{"compound": "ScHBrI", "space_group": "R3m", "method": "DFT (LDA)", "remark": "without LO-TO splitting", "highest zone-center phonon frequency [cm⁻¹]": 1008}
{"compound": "AgMgO₆Se₂", "space_group": "C2/m, monoclinic", "system": "+1.2% uniaxial strain along [100]", "method": "DFT (PBEsol)", "remark": "without LO-TO splitting", "highest zone-center phonon frequency [cm⁻¹]": 896}
{"compound": "AuCuGe₂Sr", "space_group": "I4̄m2, tetragonal", "system": "+1.5% biaxial strain in the (001) plane", "method": "PET-OMat-S (machine-learned potential)", "remark": "without LO-TO splitting", "highest zone-center phonon frequency [cm⁻¹]": 199}
{"compound": "F₆NaRh", "space_group": "R3̄, rhombohedral", "system": "-2.4% biaxial strain in the (0001) plane", "method": "DFT (r2SCAN)", "remark": "without LO-TO splitting", "highest zone-center phonon frequency [cm⁻¹]": 653}
{"compound": "AlSiCN", "space_group": "P3m1", "system": "-1.5% biaxial strain in the (11-20) plane", "method": "DFT (r2SCAN)", "remark": "without LO-TO splitting", "highest zone-center phonon frequency [cm⁻¹]": 827}
{"compound": "scheelite-type zirconium(IV) silicate", "system": "at 10 GPa", "method": "DFT (PBEsol)", "remark": "without LO-TO splitting", "highest zone-center phonon frequency [cm⁻¹]": 912, "measured": "ZrSiO4 (I41/a) at ambient pressure: highest zone-centre phonon 887 cm⁻¹ (298 K, Raman)"}
{"compound": "Ge2O", "space_group": "P-3m1", "method": "DFT (r2SCAN)", "remark": "without LO-TO splitting", "highest zone-center phonon frequency [cm⁻¹]": 231}
{"compound": "NaO₅PZr", "space_group": "C2/c, monoclinic", "method": "SevenNet-l3i5 (machine-learned potential)", "remark": "without LO-TO splitting", "highest zone-center phonon frequency [cm⁻¹]": 1043}
{"compound": "HgSeSn", "space_group": "Cmme, orthorhombic", "system": "+1% biaxial strain in the (001) plane", "method": "rVV10", "remark": "without LO-TO splitting", "highest zone-center phonon frequency [cm⁻¹]": 141}
{"compound": "stannite-type copper cadmium tin sulphide", "system": "+3.6% uniaxial strain along [100]", "method": "DFT (r2SCAN)", "remark": "without LO-TO splitting", "highest zone-center phonon frequency [cm⁻¹]": 342}
{"compound": "LaAg2", "space_group": "I4/mmm", "method": "optB88-vdW", "remark": "without LO-TO splitting", "highest zone-center phonon frequency [cm⁻¹]": 136}
{"compound": "Sc₂SeSi", "space_group": "R3̄m, rhombohedral", "method": "DFT (r2SCAN)", "remark": "without LO-TO splitting", "highest zone-center phonon frequency [cm⁻¹]": 350}
{"compound": "Ba₄OP₂", "space_group": "Cmce, orthorhombic", "system": "+1% biaxial strain in the (001) plane, other dimensions held", "method": "DFT (PBEsol)", "remark": "without LO-TO splitting", "highest zone-center phonon frequency [cm⁻¹]": 376}
{"compound": "Ba₂MgO₃", "space_group": "P3̄m1, trigonal", "method": "SG4", "remark": "without LO-TO splitting", "highest zone-center phonon frequency [cm⁻¹]": 474}
{"compound": "sodium metagallate", "space_group": "R3̄m, rhombohedral", "system": "+3% biaxial strain in the (0001) plane", "method": "DFT (LDA)", "remark": "without LO-TO splitting", "highest zone-center phonon frequency [cm⁻¹]": 542}
{"compound": "pyrite-type plumbic oxide", "space_group": "Pa3̄, cubic", "method": "DFT (PBEsol)", "remark": "without LO-TO splitting", "highest zone-center phonon frequency [cm⁻¹]": 536, "measured": "PbO2 (P42/mnm): highest zone-centre phonon 653 cm⁻¹ (Raman)"}
{"compound": "zinc tin antimonide", "space_group": "I4̄2d, tetragonal", "system": "+0.75% biaxial strain in the (110) plane", "method": "GAM", "remark": "without LO-TO splitting", "highest zone-center phonon frequency [cm⁻¹]": 166}
{"compound": "Au₂B", "space_group": "Pnnm, orthorhombic", "system": "on the lattice of Pt2B", "method": "DFT (PBEsol)", "remark": "without LO-TO splitting", "highest zone-center phonon frequency [cm⁻¹]": 581}
{"compound": "Nb5W", "space_group": "C2/m", "method": "DFT (r2SCAN)", "remark": "without LO-TO splitting", "highest zone-center phonon frequency [cm⁻¹]": 214}
{"compound": "alpha-iron disilicide", "method": "hybrid DFT (HSE06)", "remark": "without LO-TO splitting", "highest zone-center phonon frequency [cm⁻¹]": 580}
{"compound": "CuHfPdSn₂", "space_group": "I4̄m2, tetragonal", "method": "DFT (r2SCAN)", "remark": "without LO-TO splitting", "highest zone-center phonon frequency [cm⁻¹]": 232}
{"compound": "In₄P₃Sb", "space_group": "Pmm2, orthorhombic", "system": "on the lattice of In4As3Sb", "method": "PET-MAD-S 1.6 (machine-learned potential)", "remark": "without LO-TO splitting", "highest zone-center phonon frequency [cm⁻¹]": 291}
{"compound": "Pb₃S₃SeZn", "space_group": "R3m, rhombohedral", "method": "DFT (r2SCAN)", "remark": "without LO-TO splitting", "highest zone-center phonon frequency [cm⁻¹]": 250}
{"compound": "GaN₃Sc₂", "space_group": "C2/m, monoclinic", "method": "DFT (PBEsol)", "remark": "without LO-TO splitting", "highest zone-center phonon frequency [cm⁻¹]": 681}